Simulation summary

trigonal SrNi2O6 (P-31m, No. 162) | HSE | net spin moment 0.22 μB/atom
tetragonal MgAu2CoC (P4/mmm, No. 123) | DFT-LDA | net spin moment 0.00 μB/atom
MnAu2Al (Pmmm) | PBEsol+SOC | net spin moment 0.00 μB/atom [experiment: MnAu2Al (L21, Fm-3m): saturation moment per atom 1.05 μB (spontaneous magnetisation at 4.2 or 5 K)]
orthorhombic LaCrC2 (Amm2, No. 38), parallel spin configuration | SOGGA | net spin moment 0.29 μB/atom
CrPtF6 (P-1) | r²SCAN | net spin moment 0.25 μB/atom
Cd2CrAlO5 (Ima2) | PBE+U | net spin moment 0.33 μB/atom
orthorhombic IrFeBi2O8 (Cmmm, No. 65) | HSE | net spin moment 0.45 μB/atom
monoclinic C16H24I4CuN2 (C2, No. 5) | optB86b-vdW+U | net spin moment 0.02 μB/atom
MnFe2Sn (P4/mmm) | TASK | net spin moment 1.14 μB/atom [experiment: MnFe2Sn (P63/mmc): saturation moment per atom 1.468 μB (polycrystal, 10 K)]
orthorhombic RuCoNi2 (Imm2, No. 44), +0.75% strain applied along the [001] axis | GGA-PBEsol | net spin moment 0.79 μB/atom
MnS6F2 (C2/m), spins ferromagnetic | DFT-LDA | net spin moment 0.56 μB/atom
rhombohedral C6H18Cr2N12 (R-3, No. 148), 4 GPa | DFT-LDA | net spin moment 0.16 μB/atom
monoclinic MoPt2Se4Te2 (Cm, No. 8) | r2SCAN+rVV10 | net spin moment 0.11 μB/atom
inverse Heusler Fe2CoSi | HSEsol | net spin moment 1.55 μB/atom [experiment: saturation moment per atom 1.248 μB (inverse Heusler Xa (Hg2CuTi type))]
tetragonal UPd2Si2 (I4/mmm, No. 139) | rVV10 | net spin moment 0.00 μB/atom
orthorhombic RuNi3Cu4 (Cmm2, No. 35) | GGA-PBEsol | net spin moment 0.13 μB/atom
orthorhombic RuCo5 (Cmmm, No. 65) | HSE (remark: doubtful: it relaxed to a cell whose proportions differ from the given one's by over 8%) | net spin moment 1.98 μB/atom
tetragonal CrRh2Pb (I4/mmm, No. 139), fixed CrRh2Sn cell | DFT-LDA | net spin moment 0.00 μB/atom
tetragonal Fe6Mn3PdNi2 (P4/mmm, No. 123), fixed Fe6Pt3PdNi2 cell | GGA-PBEsol | net spin moment 2.29 μB/atom
orthorhombic W2VSnS8 (Imm2, No. 44), -1.5% (010) biaxial strain | rVV10 | net spin moment 0.10 μB/atom
cubic TaRuCoGa (F-43m, No. 216), -2% (111) biaxial strain | GGA-PBEsol | net spin moment 0.23 μB/atom
NpMn2 (Fd-3m) | PBEsol+SOC (remark: doubtful: the run may have ended in a false, metastable or unconverged electronic or spin state) | net spin moment 0.32 μB/atom [experiment: NpMn2 (cubic Laves phase (MgCu2 type), Fd-3m): saturation moment per atom 0.13 μB (magnetization)]
stibivanite (Sb2VO5) (C2/c, No. 15), magnetic moments reversed on every other (001) plane | HSEsol | net spin moment 0.00 μB/atom
tetragonal NbCo4Mo5 (P4/mmm, No. 123), fixed NbW4Mo5 cell | r²SCAN | net spin moment 1.02 μB/atom